Compound, Symmetry, System, Theory, Remark, Result, experimental value
NbCu, P4/mmm, -, DFT (PBEsol), -, lowest q = 0 optical phonon frequency ν_opt (minus sign if imaginary) 181.0 1/cm, -
Sb2O3, P21/c, -2.4% biaxial strain in the (010) plane, HSE06+D3(BJ), without LO-TO splitting, ω_max(Γ) 702 1/cm, unstrained Sb2O3 (Pccn): highest zone-centre phonon = 683 cm⁻¹ (by Raman scattering)